crystal  symmetry  case  functional  V/N [Å³/atom]  expt.
tin platinum selenide (SnPt2Se6)  P-3m1, #164  +1% biaxial strain parallel to (0001)  rVV10  23.5  -
Ni2AuCd  P4/mmm  -0.5% uniaxial strain along [100]  BEEF-vdW  15.1  -
Cu-Al compound Cu2Al  I4/mmm, #139  -  DFT (PBEsol)  12.2  -
cristobalite-type boron phosphate  I-4, #82  pressure: 8 GPa  vdW-DF3-opt1  9.3  BPO4 (I-4) at ambient pressure: volume = 10.38 Å³/atom (diffraction)
Ag2CdGeSe4  I-4, #82  -  DFT (PBEsol)  25.7  -
L11 PtPd  -  -  optB88-vdW  15.6  -
Mg5HgO6  C2/m  -  HSE06 hybrid DFT  10.2  -
SrMgSF2  P4mm, #99  -  DFT (PBEsol)  17.2  -
Y-Ir-In compound Y2Ir2In  Immm, #71  -  PET-OMat-S (machine-learned potential)  21.7  -
Ni5AuPd2  Cmmm  -  HISS  13.7  -
Al3BN4  P-43m, #215  +0.5% biaxial strain parallel to (110)  r2SCAN meta-GGA  9.3  -
hexagonal zirconium monoxide  -  -  TM  12.9  ZrO (Fm-3m): volume = 12.33 Å³/atom (diffraction)